First-principles data

1. zinc blende CdTe (F-43m, no. 216), +2.4% biaxial strain in the (001) plane: PBE0 computed lowest direct band-gap energy E_dir 1.945 eV [measured: unstrained CdTe (cubic, F-43m): band gap 1.45 eV]
2. alpha-Ta2C (P-3m1, no. 164), +3% uniaxial strain along [0001], other dimensions held: DFT (r2SCAN) (remark: doubtful) average electron speed at the Fermi level 4.285 10⁵ m/s
3. TaNi2 (I4/mmm), +2% uniaxial strain along [110]: rev-vdW-DF2 DOS near EF (about ±0.2 eV) 0.448 states/eV per atom, average electron speed at the Fermi level 4.144 10⁵ m/s, E(ε) − E(0) 5.313 meV/atom, tension-positive uniaxial stress 6.484 GPa
4. cubic KF (Fm-3m, no. 225): DFT (PBEsol) polycrystalline Poisson's ratio ν (Hill average) 0.272, aggregate compressional wave velocity VP 4.749 km s⁻¹, S-wave velocity of the polycrystalline material 2.659 km s⁻¹, Debye temperature derived from elastic moduli 331.9 K [measured: Poisson's ratio 0.275 (rock salt, 295 K, Hill average of single-crystal constants, ultrasonic pulse), longitudinal speed of sound 4.641 km/s (298 K), transverse speed of sound 2.571 km/s (rock salt, 295 K, Hill average of single-crystal constants, ultrasonic pulse), Debye temperature 336 K (cubic)]